Calculated properties

GGA-PBEsol gives Y3Al2 (P4/mbm) (wavelength: 633, thickness: 10) a chroma C* of 5, a share of sunlight that a flat surface absorbs of 46 %, a transmittance of daylight through a film 10 nm thick of 41 %, a width of the hyperbolic range of photon energy of 0.00 eV, a contrast of the reflectance between polarisations at 633 nm of 4 points and a mean absorption of a small sphere in water from 400 to 700 nm of 22.3 μm² per μm³.
r²SCAN predicts that Ca2MgNi3N3 (P4_2/mmc, #131) has a formation energy of -0.65 eV/atom.
LDA gives LiCuAl (Pnma) a density of 4.27 g/cm³ and a states at Fermi level of 0.25 per eV per atom.
HSE gives CaGeSe2 (Pm, #6) a calculated band gap of 1.14 eV.
r2SCAN+D4 predicts that GeWO4 (Cc) has a calculated Kane energy of the transition across the least direct gap of 0.00 eV and a calculated height of the onset of absorption above the band gap of 0.77 eV.
r2SCAN+rVV10 predicts that antimonyl iodide (SbOI) (Pnma, #62) (remark: without LO-TO splitting) has a highest zone-center phonon frequency of 582 cm-1.
GGA-PBEsol gives TiNbRu2 (Fm-3m) a volume of 14.8 Å³/atom.
r²SCAN gives YSe (P63/mmc) a largest atomic moment of 0.20 μB, a magnetisation of 0.00 T, a size of the spin polarisation at Fermi level of 0.0 % and a lead of parallel spins over the best other order of -17 meV per magnetic atom.
r²SCAN gives NaZr2N3 (C2/m, #12) a volume of 12.4 Å³/atom.
r2SCAN+U predicts that LiLa2FeO6 (R-3, #148) has a density-of-states mass of the electrons of 2.42 mₑ, an electrons' least distance to the next band, among the states near their edge of 0.23 eV, an electron mass in the lightest direction of 2.01 mₑ, an electron mass in the heaviest direction of 2.88 mₑ, an electrons' distance to the next band at their edge of 0.31 eV and a density-of-states mass of the holes of 4.10 mₑ.
r²SCAN gives Na2SiN2 (Ibam, #72) a density of 2.74 g/cm³, an energy above competing phases of -22 meV/atom and a cohesive energy of 4.05 eV/atom.
anisotropic Eliashberg theory in PBEsol predicts that LaNiN (P4_2/mmc, #131) has a superconducting temperature by anisotropic Eliashberg theory of 0.9 K.
r²SCAN gives orthorhombic calcium metaplumbate a density of 7.17 g/cm³, an energy above competing phases of 17 meV/atom and a cohesive energy of 4.63 eV/atom.
GGA-PBEsol predicts that HfZnPN (R-3m) has a volume of 14.6 Å³/atom.
r²SCAN gives Bi2ZnO4 (I222, #23) a density of 7.94 g/cm³, an energy above competing phases of 99 meV/atom and a cohesive energy of 3.77 eV/atom.
HSE predicts that barium hexaselenodiphosphate(IV) (Ba2P2Se6) (P2_1/c, #14) has a calculated least direct gap of 3.22 eV.
r²SCAN gives AgTl2Bi2 (Amm2, #38) a formation energy of 0.09 eV/atom.
HSE gives Hg2SnSe4 (P-42m, #111) a net magnetic moment of 0.00 μB/atom.
r²SCAN gives FeGe2 (I4/mcm) a density of 7.78 g/cm³, an energy above competing phases of 130 meV/atom, a cohesive energy of 4.05 eV/atom and a states at Fermi level of 0.15 per eV per atom. In the lab, it shows a density of 7.7 g/cm³ (tetragonal).
r²SCAN gives ScAlO3 (R-3) a volume of 10.0 Å³/atom. In experiments on ScAlO3 (Pnma), the volume is 9.30 Å³/atom (293 K, diffraction).
r²SCAN predicts that Zr8Ti2Sb7 (P312, #149) has a Fermi velocity of 2.23 10⁵ m/s.
GGA-PBEsol predicts that CsNaAc2O4 (P3m1, #156) has a net magnetic moment of 0.00 μB/atom.
r2SCAN+rVV10 gives Rb2HfSe3 (C2/m, #12) a net magnetic moment of 0.00 μB/atom.
DD-r2SCANH with spin-orbit coupling gives K2MgSnS4 (P2/m, #10) a calculated band gap of 2.60 eV.